Simulation summary

Formula, Space group, System, Theory, Remark, Result, observed
GdPt5Sb, R-3, (11-20) surface, r2SCAN, -, surface energy γ 1.41 J m-2, -
Pd3Se4(110) surface, "Fd-3m, #227", -, r2SCAN+rVV10, -, surface energy γ 0.81 J m-2, -
Sr2LaSbO6, "P2_1/c, #14", -, "r2SCAN+U ΔSCF, scaled to measurement", -, estimated position of the lowest-energy 4f–5d absorption of trivalent cerium 3.00 eV, -
rock-salt NdBi(100) surface, -, sites: 1, "RPA, on RPBE's structures", -, E_ads(H) from the RPA 0.74 eV, -
CaPtIn2, "Cmcm, #63", -, r2SCAN, -, elastic shear modulus 33 GPa; elastic modulus 87 GPa, -
Cd5TeS4(100) surface, "I-4m2, #119", -, r2SCAN+rVV10, -, surface energy γ 0.51 J m-2, -
NaCa23Sn4O32(001) surface, "Cmmm, #65", -, r2SCAN, -, surface energy γ 0.78 J m-2, -
Cu4Sn, "I4/m, #87", -, r2SCAN, -, magnetization M 0.00 μ_B/atom, -
ScZn2Ge2(0001) surface, "P-3m1, #164", slab: large, r2SCAN, -, Ead of H using r²SCAN -0.39 eV; Ead of Cl using r²SCAN -0.86 eV; r²SCAN adsorption energy difference ΔE_H* − ΔE_Cl* 0.46 eV, -
ZnGeTeO6, "P312, #149", -, r2SCAN, -, magnetization M 0.00 μ_B/atom, -
FeVMoO7, "P-1, #2", -, HSE06, -, calculated smallest direct gap 3.79 eV; volumetric mass density 3.63 g/cm³; E_hull (compound itself excluded from the hull) -9 meV per atom, -
RuAsTe, P21/c, -, "HSE06 with spin-orbit coupling where it matters, averaged at 300 K, over all directions", -, ⟨mh*⟩ (HSE06) 0.71 m₀, -
Ca2Pt7GaP3, I-4m2, (116) surface, RPBE, "on (116), next to Ca and P", activation barrier Ea for O2(ads) dissociation calculated with the RPBE functional 0.276 eV; RPBE transition-state energy for O2 dissociation -0.78 eV, -
TbNiSi2, "Cmcm, #63", -, r2SCAN, -, elastic shear modulus 74 GPa; elastic modulus 187 GPa, -
Gd2HfB4, "C2/m, #12", -, r2SCAN, -, elastic shear modulus 47 GPa; elastic modulus 123 GPa, -
HfTa5C5(010) surface, "C2/m, #12", -, r2SCAN, -, surface energy γ 1.92 J m-2, -
Mg4HgSe5, "P3m1, #156", -, r2SCAN+rVV10, -, elastic shear modulus 15 GPa; elastic modulus 42 GPa, -
C5H4O2N4, "P-1, #2", Co substituting for N, "r2SCAN+rVV10, against HSE06's band edges", -, donor energy level below the bottom of the conduction band 2.39 eV; acceptor transition level relative to the valence band maximum 2.32 eV; energy separation between the deepest defect level and the nearest band edge 0.83 eV, -
titanite-type CaSi2O5, -, -, r2SCAN+rVV10, -, incompressibility 185 GPa, "bulk modulus 178.2 GPa (single crystal, single-crystal X-ray diffraction to 5.9 GPa)"
Ba6IrO2, C2/c, (100) surface, RPBE, -, Ead of N using RPBE 0.29 eV, -
Pb15Zr16ReO48, "Cm, #8", -, r2SCAN, -, elastic shear modulus 55 GPa; elastic modulus 141 GPa, -
Cs2HfO3, "Cmcm, #63", -, "G0W0 from r2SCAN, before the exciton", -, calculated fundamental gap from G0W0 without electron–hole interaction 6.21 eV, -
CsAu3In4, Pnma, no spin, r2SCAN, -, enthalpy of formation -0.25 eV/atom, -
Ag2GaTe3, "Cc, #9", -, r2SCAN, -, incompressibility 46 GPa, -